Measurements on PbZr0.5Ti0.5O3 (alloy, P4mm) find a refractive index of 2.54 (film, ellipsometry at 633 nm). Measurements on PbZr0.5Ti0.5O3 (perovskite, P4mm) find an electronic permittivity of 5.64 (film, spectroscopic ellipsometry). Within DFT (PBEsol), Pb2ZrTiO6 in Amm2 is found to have a mean electronic relative permittivity of 6.511 and a long-wavelength refractive index (mean over directions) of 2.552.